Computed values

compound  space group  case  functional  remark  result  observed
AgCd2GaSe4  I-42m  holes  r²SCAN+SOC  The undoped crystal's own electrons and holes change the coefficient by 10 μV/K or more up to 10¹⁸ per cm³ at 900 K, and the second set's often at heavier doping and lower temperature too. Those values hang on the gap, and on giving electrons and holes the same relaxation time. r2SCAN usually makes a gap too narrow. HSE06 gives these bands a gap of 1.39 eV  thermoelectric power at 900 K and a carrier density of 1e+18 cm⁻³ 509 uV/K; thermoelectric power at 900 K and a carrier density of 1e+19 cm⁻³ 511 uV/K; thermoelectric power at 900 K and a carrier density of 1e+20 cm⁻³ 322 uV/K; thermoelectric power at 900 K and a carrier density of 1e+21 cm⁻³ 156 uV/K  -
Sr6CaZr(BO3)6  R-3  -  r2SCAN  -  low-frequency dielectric constant 12  -
Sr3Sn2O7  I4/mmm  p-type transport  r²SCAN+SOC  -  thermoelectric power at 900 K and a carrier density of 1e+18 cm⁻³ 814 uV/K; thermoelectric power at 900 K and a carrier density of 1e+19 cm⁻³ 616 uV/K; thermoelectric power at 900 K and a carrier density of 1e+20 cm⁻³ 419 uV/K; thermoelectric power at 900 K and a carrier density of 1e+21 cm⁻³ 232 uV/K  -
Sr2VO4  Pna21  -  r²SCAN+U  -  first-neighbor distance r(V–O) 1.76 angstrom; first-neighbor distance r(Sr–O) 2.46 angstrom  -
Cs2NaBiCl6  Fm-3m  -  r²SCAN+rVV10  has imaginary modes; without LO-TO splitting  highest-frequency Γ mode without LO–TO splitting 288 cm⁻¹  Cs2NaBiCl6 (Fm-3m): highest zone-centre phonon 286 cm⁻¹ (film, Raman)
WSeS  P-3m1  -  r²SCAN+rVV10  -  a-axis CTE at room temperature 6.1 ppm/°C; b-axis CTE at room temperature 6.1 ppm/°C; α_c(300 K) 9.5 ppm/°C  -
MnVP2O7  C2  at 300 K  r²SCAN+U  -  a-axis lattice thermal conductivity of a single 100 nm grain 2.1 W/(m K); lattice thermal conductivity along the b axis within a single 100 nm grain 2.4 W/(m K); lattice thermal conductivity along the c axis within a single 100 nm grain 2.4 W/(m K)  -
LaGe5  Immm  -  r2SCAN  -  Drude plasma energy 6.2 eV; r.m.s. band velocity at the Fermi level 0.85 ×10⁶ m/s; spin-summed Fermi-level DOS 0.43 per eV per atom; λ 1.09; electron-phonon coupling parameter for transport 1.26; energy below which phonons contribute 50% of the transport coupling constant λ_tr 9.0 meV  -
AgCdGaTe3  Cm  p-type transport  HSE06+SOC  -  maximum S²σ/τ at room temperature 5.6 ×10¹⁰ W/(m K² s); maximum S²σ/τ at 600 K 16 ×10¹⁰ W/(m K² s); maximum S²σ/τ at 900 K 27 ×10¹⁰ W/(m K² s)  -
Sc2AsTe  P63/mmc  -  r2SCAN  -  a-axis CTE at room temperature 11.6 ppm/°C; b-axis CTE at room temperature 11.6 ppm/°C; α_c(300 K) 10.5 ppm/°C  -
AlTa2O6  P42/mnm  -  r2SCAN  -  vibrational Helmholtz free energy at 50 K 74 meV/atom; vibrational Helmholtz free energy at 100 K 73 meV/atom; vibrational Helmholtz free energy at 200 K 66 meV/atom; vibrational Helmholtz free energy at 298 K 52 meV/atom; vibrational Helmholtz free energy at 600 K -25 meV/atom; vibrational Helmholtz free energy at 1000 K -182 meV/atom  -
ordered GeSe0.75S0.25  Pmn21  -  HSE06+SOC  -  intrinsic carrier density at 600 K 1.7e+15 cm^-3; intrinsic carrier density at 900 K 1.3e+17 cm^-3  -